First-principles data

r2SCAN predicts that a (010) slab of HgRbF$_{2}$Br in P2$_{1}$/m (7.3 Å slab) has an ionization potential of 6.6 eV.
r²SCAN+SOC predicts that a (010) slab of CdTlSb in Pnma (7.4 Å slab) has an ionization potential of 4.2 eV.
r²SCAN+D3(BJ)-ATM gives a 2D sheet of BiSeBr (bismuth selenide bromide) (remark: doubtful) an ionization potential of 6.4 eV.
r2SCAN predicts that a (100) slab of BaSF in C2/m (5.9 Å slab) has an ionization potential of 3.5 eV.
HSE12 predicts that the (010) surface of FeCr2Se4 in C2/m (9.0 Å film) has an ionization potential of 5.7 eV.
HSE06 gives a (100) slab of Zn$_{2}$Hg$_{2}$CdSe$_{5}$ in Imm2 (8.3 Å slab) an ionization potential of 5.9 eV.
r2SCAN predicts that a (11-20) slab of AuInSb$_{2}$ in P3m1 (6.4 Å slab) has an ionization potential of 4.8 eV.
HSE06 predicts that a (010)-oriented slab of Fe$_{2}$P$_{2}$O$_{7}$ (iron(II) pyrophosphate) (~12 Å thick, outermost Fe replaced by Sn) (remark: doubtful) has an ionization potential of 5.6 eV.
HSE12 gives a sheet of TiS2 an ionization potential of 6.2 eV.
GAM predicts that a (100) slab of BiCa$_{4}$Te$_{2}$Br in I4/mmm (12.5 Å slab) has an ionization potential of 4.0 eV.
HSE06 predicts that a (11-20) slab of PbMgS$_{2}$ in R-3m (7.8 Å slab) has an ionization potential of 5.6 eV.
HSE03 predicts that the (001) surface of Ca2MgO3 in Immm (9.8 Å film) has an ionization potential of 4.0 eV.
mBEEF predicts that the (11-20) surface of CsRbY2Se4 in P-6m2 (10.4 Å film) has an ionization potential of 4.4 eV.
HSE06 gives a (100) slab of SnAg$_{2}$STe$_{2}$ in Cmc2$_{1}$ (6.6 Å slab) an ionization potential of 5.8 eV.
r²SCAN+rVV10 predicts that a (010) slab of ZnCd$_{3}$Se$_{3}$Te in Cm (4.3 Å slab) has an ionization potential of 6.1 eV.
PBEsol predicts that a (110) slab of Al$_{2}$PAs in I-42d (5.9 Å slab) has an ionization potential of 5.5 eV.
HSE06 gives a (100) slab of Cu$_{2}$FeSnS$_{4}$ (copper iron tin sulfide) in I-42m (8.1 Å slab) (remark: not the ground state) an ionization potential of 6.0 eV.
HSE06+D3(BJ) gives a 2D sheet of PuI$_{3}$ (plutonium(III) iodide) in Cmcm (1 monolayer) an ionization potential of 6.5 eV.
mBEEF gives a neutral iodine-site vacancy (next to 3 Sr) in a sheet of CaSr$_{2}$I$_{6}$ (45-atom supercell) (remark: doubtful) an ionization potential of 4.2 eV.
r2SCAN gives a (110) slab of KRbBrI in P4/mmm (6.9 Å slab) an ionization potential of 6.0 eV.
r2SCAN predicts that the (010) surface of Cu2SnS3 in Fdd2 (5.7 Å film) has an ionization potential of 5.0 eV. Experiment gives Cu2SnS3 (Cc) an ionisation energy of 5.18 eV (powder, photoemission yield spectroscopy).
LDA gives a (001) slab of Ag$_{2}$SrTe$_{2}$ in C2/c (10.1 Å slab) an ionization potential of 4.8 eV.
PBEsol gives a (11-20) slab of Zn$_{4}$SSe$_{2}$Te in R3m (4.0 Å slab) an ionization potential of 5.7 eV.
PBEsol gives the (010) surface of RbCaBrI2 in P21/m (6.9 Å film) an ionization potential of 6.0 eV.